| Formula | Space group | System | Method | Computed min. direct gap [eV] | lab value |
|---|---|---|---|---|---|
| tetragonal In2Sc3N5(110) surface | I4/mmm, no. 139 | 4.5 Å thick film | vdW-DF-C09 | 0.647 | - |
| HfZrO4 | Pmmn | (100) surface, 7.1 Å film | HSE06@PBE | 5.492 | - |
| orthorhombic In2ScN3(100) surface | Cmc21, no. 36 | 10.7 Å thick film | r²SCAN | 1.677 | - |
| monoclinic As2O3 | P21/c, no. 14 | - | LDA | 3.282 | As2O3 (monoclinic, P21/c): band gap 4.0 eV |
| trigonal InScN2(11-20) surface | P3m1, no. 156 | 5.3 Å thick film | GGA-PBEsol | 1.171 | - |
| monoclinic HfSSe | Cm, no. 8 | two-dimensional crystal, number of layers: 2 | LDA | 0.634 | - |
| chalcopyrite InAgS2 | - | - | HSE06@PBE | 1.322 | band gap 1.87 eV (300 K) |
| rhombohedral GeSb2Se2Te2 | R3m, no. 160 | two-dimensional crystal, number of layers: 1 | LDA | 0.729 | - |